Calculated properties

InGa3Te4 (P3m1, #156) by DFT-LDA (remark: doubtful) -> near-Fermi-level density of states (DOS, window half-width ≈ 0.2 eV) 0.025 states/eV per atom
Ti2VPtAl4 (Pmmm, #47), P = 4 GPa by DFT (PBEsol) -> near-Fermi-level density of states (DOS, window half-width ≈ 0.2 eV) 0.755 states/eV per atom, spin polarization near EF 35.35 %, maximum atom-resolved spin moment 0.791 μB
Sn2GePb (Pmm2) by PBE+SOC -> near-Fermi-level density of states (DOS, window half-width ≈ 0.2 eV) 0.124 states/eV per atom
fluorite-type PtSn2 by RPBE -> near-Fermi-level density of states (DOS, window half-width ≈ 0.2 eV) 0.366 states/eV per atom, mean carrier speed at the Fermi energy 8.914 10⁵ m/s
NbMoIr3Co3 (Pm, #6) by r2SCAN meta-GGA -> near-Fermi-level density of states (DOS, window half-width ≈ 0.2 eV) 0.544 states/eV per atom, spin polarization near EF 5.35 %, maximum atom-resolved spin moment 1.448 μB
TaCr3VN5 (Cm, #8), +2.4% strain applied along the [010] axis by SCAN -> near-Fermi-level density of states (DOS, window half-width ≈ 0.2 eV) 0.730 states/eV per atom, ΔE vs. the undeformed cell 8.376 meV atom⁻¹, uniaxial stress (tension positive) 12.72 GPa
fluorite-type LaH2 (Fm-3m, #225) by WC -> near-Fermi-level density of states (DOS, window half-width ≈ 0.2 eV) 0.328 states/eV per atom, mean carrier speed at the Fermi energy 4.957 10⁵ m/s
CuAu-I-type NiMn by DFT-LDA -> near-Fermi-level density of states (DOS, window half-width ≈ 0.2 eV) 0.805 states/eV per atom, mean carrier speed at the Fermi energy 3.228 10⁵ m/s, spin polarization near EF -58.78 %, maximum atom-resolved spin moment 3.316 μB
delta′-NbN (P63/mmc, #194) by DFT (PBE) -> near-Fermi-level density of states (DOS, window half-width ≈ 0.2 eV) 0.205 states/eV per atom, mean carrier speed at the Fermi energy 4.502 10⁵ m/s
TiMo (P4/mmm) by revTPSS -> near-Fermi-level density of states (DOS, window half-width ≈ 0.2 eV) 1.239 states/eV per atom, mean carrier speed at the Fermi energy 4.120 10⁵ m/s, spin polarization near EF -5.69 %, maximum atom-resolved spin moment 0.239 μB
TaV2 Laves phase, lattice fixed to that of HfV2 by RPBE -> near-Fermi-level density of states (DOS, window half-width ≈ 0.2 eV) 1.564 states/eV per atom
κ-Fe3AlC (Pm-3m), +1.5% uniaxial strain along [001], other dimensions held by DFT (PBE) -> near-Fermi-level density of states (DOS, window half-width ≈ 0.2 eV) 0.941 states/eV per atom, spin polarization near EF -55.74 %, maximum atom-resolved spin moment 1.077 μB
α-Ta by DFT-LDA -> near-Fermi-level density of states (DOS, window half-width ≈ 0.2 eV) 1.274 states/eV per atom, mean carrier speed at the Fermi energy 6.367 10⁵ m/s, Hill-averaged shear modulus GH 71.65 GPa, Hill Young's modulus EH 193.9 GPa, second-order elastic constant C11 308.7 GPa, second-order elastic constant C12 176.1 GPa; vs lab value: shear modulus = 69 GPa (bcc (A2)), Young's modulus = 186 GPa (wire), C11 = 267 GPa (bcc), C12 = 158 GPa (bcc, single crystal)
TaWSe3Te (P3m1, #156) by rVV10 -> near-Fermi-level density of states (DOS, window half-width ≈ 0.2 eV) 0.497 states/eV per atom
Cu2AuSn (Fm-3m, #225) by DFT (PBEsol) -> near-Fermi-level density of states (DOS, window half-width ≈ 0.2 eV) 0.256 states/eV per atom, mean carrier speed at the Fermi energy 11.03 10⁵ m/s
Mn2CoAgSb2 (R3m), -3% uniaxial strain along [11-20], other dimensions held by DFT (PBE) -> near-Fermi-level density of states (DOS, window half-width ≈ 0.2 eV) 0.316 states/eV per atom, spin polarization near EF 77.47 %, maximum atom-resolved spin moment 3.811 μB, ΔE vs. the undeformed cell 7.303 meV atom⁻¹, uniaxial stress (tension positive) -4.180 GPa
AuBiSn2 (P-3m1, #164) by r2SCAN meta-GGA -> near-Fermi-level density of states (DOS, window half-width ≈ 0.2 eV) 0.433 states/eV per atom, mean carrier speed at the Fermi energy 10.15 10⁵ m/s
CoBi (P63/mmc, #194) by LAK -> near-Fermi-level density of states (DOS, window half-width ≈ 0.2 eV) 0.789 states/eV per atom, mean carrier speed at the Fermi energy 4.505 10⁵ m/s
CoPd (Pm-3m, #221) by DFT (PBE) -> near-Fermi-level density of states (DOS, window half-width ≈ 0.2 eV) 1.616 states/eV per atom, spin polarization near EF -87.77 %, maximum atom-resolved spin moment 1.989 μB; vs lab value: CoPd (alloy, Fm-3m): ordered moment = 2 μB (for Co, neutron diffuse scattering)
TiTaSe4 (Cmmm, #65) by revPBE -> near-Fermi-level density of states (DOS, window half-width ≈ 0.2 eV) 0.509 states/eV per atom
ZrCuPb (P63/mmc, #194), biaxially strained by +1.2% in the (0001) plane by rev-vdW-DF2 -> near-Fermi-level density of states (DOS, window half-width ≈ 0.2 eV) 0.407 states/eV per atom
TaRe2S5Se, 2D sheet, ΔL/L0 = +2.4% along the in-plane direction orthogonal to a shortest lattice vector, other dimensions clamped by DFT (PBE) (remark: doubtful: the average over energy may be far from the value at the Fermi level itself, and can even change the other way) -> near-Fermi-level density of states (DOS, window half-width ≈ 0.2 eV) 0.367 states/eV per atom
RbScTa2O6 (I-42m, #121) by DFT (PBEsol) -> near-Fermi-level density of states (DOS, window half-width ≈ 0.2 eV) 0.627 states/eV per atom
TaMoSe3Te (P3m1, #156), -0.5% strain applied along the [1-100] axis by r2SCAN+rVV10 -> near-Fermi-level density of states (DOS, window half-width ≈ 0.2 eV) 0.523 states/eV per atom
PtPd2Ni3Si3 (Amm2, #38), shear strain of +3.38% between the [010] and [001] directions by RPBE -> near-Fermi-level density of states (DOS, window half-width ≈ 0.2 eV) 0.251 states/eV per atom
K4Cd2CS2 (P4/mmm, #123), P = 0.5 GPa by DFT (PBE) -> near-Fermi-level density of states (DOS, window half-width ≈ 0.2 eV) 0.500 states/eV per atom
ZnFePBr, 2D sheet by DFT (PBE) (remark: not the ground state) -> near-Fermi-level density of states (DOS, window half-width ≈ 0.2 eV) 0.483 states/eV per atom, spin polarization near EF -51.04 %, maximum atom-resolved spin moment 2.472 μB
CsCl-type LiAu (Pm-3m), +4.5% shear strain between [001] and [110] by AM05 -> near-Fermi-level density of states (DOS, window half-width ≈ 0.2 eV) 0.253 states/eV per atom, ΔE vs. the undeformed cell 4.822 meV atom⁻¹, shearing stress 2.235 GPa
AuGa8Sb (C222, #21) by DFT (PBE) -> near-Fermi-level density of states (DOS, window half-width ≈ 0.2 eV) 0.379 states/eV per atom
CuBiTe2 (R3m, #160), P = 3 GPa by LAK -> near-Fermi-level density of states (DOS, window half-width ≈ 0.2 eV) 0.294 states/eV per atom, mean carrier speed at the Fermi energy 4.278 10⁵ m/s
NbSSe (P-3m1, #164) by DFT-LDA -> near-Fermi-level density of states (DOS, window half-width ≈ 0.2 eV) 0.893 states/eV per atom
TiTaSi2 (Pmmm, #47), lattice fixed to that of TiVSi2 by WC -> near-Fermi-level density of states (DOS, window half-width ≈ 0.2 eV) 0.509 states/eV per atom, mean carrier speed at the Fermi energy 5.330 10⁵ m/s